Computed values

PBEsol+DMFT run on FeRh6Pd [Pmm2] (remark: not the ground state) finished: theoretical electronic band gap = 0.00 eV
PBEsol run on ordered Ta0.5Nb0.5Co2 [P6_3mc], spins antiparallel between neighbouring (11-20) planes finished: net magnetic moment μ = 0.04 μB per atom
r2SCAN run on L12 ZrIr3 [Pm-3m], P = 2 GPa finished: average volume per atom = 15.4 Å³/atom [measured: ZrIr3 (Pm-3m) at ambient pressure: volume 15.33 Å³/atom (diffraction)]
r2SCAN run on Na2ThSb2 [P-3m1] finished: CBM effective mass = 0.64 m₀
r2SCAN run on Y3Hg2Al7 [R-3m] finished: ρ = 5.901 g/cc, mean distance to the closest neighbouring atom = 2.835 Å, a = 5.606 Å, cell length c = 26.57 Å, average distance from the Hg site to its 6 nearest neighbors = 2.809 Å
SevenNet-0 (machine-learned potential) run on cobalt digermanide [C2/m], (001) in-plane biaxial strain of +2% finished: energy relative to the unstrained structure = 3.333 meV atom⁻¹, average in-plane normal stress (+ tensile, − compressive) = 1.830 GPa
PBEsol run on Ta6Al7 [R-3m], -3% uniaxial strain parallel to [11-20] finished: average volume per atom = 15.7 Å³/atom
r2SCAN run on Hf2Zr3N4 [P-3m1] finished: a = 3.220 Å, cell length c = 13.21 Å, ρ = 9.608 g/cc, mean distance to the closest neighbouring atom = 2.266 Å, shortest bond length from Hf to its first coordination sphere = 2.228 Å, maximum first-shell Hf–neighbour separation r_max = 2.252 Å
r2SCAN+D3(BJ) run on C28H24N2O4S4 [P-1] (remark: without LO-TO splitting) finished: ω_max(Γ) = 3227 cm⁻¹
r2SCAN run on Pb2CdZnSe4 [Pm], P = 0.5 GPa finished: average volume per atom = 31.0 Å³/atom
HSE06+D3 run on Mg2Al2Se3Te2 [P-3m1] finished: theoretical electronic band gap = 2.63 eV
r2SCAN run on ScGa2AlN4 [Pm], [100], [010] shear strain component = +6.75% finished: theoretical electronic band gap = 3.02 eV
PBEsol run on Sr2ScFe3O9 [P-3m1] finished: net magnetic moment μ = 0.62 μB per atom
r2SCAN run on Ba5Cr2V3O14 [P1] finished: max. atomic spin moment m_s = 1.870 μ_B
optPBE-vdW run on ZrVSnS6 [P3m1] finished: net magnetic moment μ = 0.11 μB per atom
HSEsol run on ordered Cd0.5Zn0.5Pd [Fm-3m] finished: lowest Γ-point phonon frequency excluding acoustic modes (imaginary reported as negative) = 127.4 cm⁻¹
HSE06 run on La12Ga3Al [P4/mmm] finished: DOS near E_F (about ±0.4 eV) = 0.962 states/eV per atom
PBEsol run on NbPd2Al [P4/mmm] finished: DOS near E_F (about ±0.2 eV) = 0.622 states/eV per atom, Fermi-surface average of v_F = 4.730 10⁵ m/s, G_VRH = 79.44 GPa, E_Hill = 209.8 GPa, C11 = 291.2 GPa, C12 = 121.8 GPa
PBEsol run on InZnVF6 [P312], moments aligned ferromagnetically finished: average volume per atom = 15.9 Å³/atom
r2SCAN run on Mg4IrPtAl2 [P-6m2], P = 4 GPa finished: relative change in volume ΔV/V_0 = -3.707 %
MGGAC run on PrNi5 [P6/mmm], (0001) in-plane biaxial strain of +0.8% (remark: doubtful) finished: spin polarization ratio near the Fermi energy = -45.56 %, max. atomic spin moment m_s = 1.843 μ_B
PET-OMat-S (machine-learned potential) run on Hf2Ir2Co2InGa [I-4] finished: average volume per atom = 16.0 Å³/atom
EAM (force field) run on CoNi4Al5 [P3m1] (remark: doubtful: it relaxed to a cell whose proportions differ from the given one's by over 8%) finished: C44 = 30.50 GPa, polycrystalline Poisson's ratio ν (Hill average) = 0.301, longitudinal sound speed in the polycrystalline material = 4.609 km s⁻¹, v_t (polycrystal) = 2.459 km s⁻¹, Θ_D (elastic) = 342.0 K
HSE06 run on PtAgCu2Al6 [P3m1] finished: average volume per atom = 15.9 Å³/atom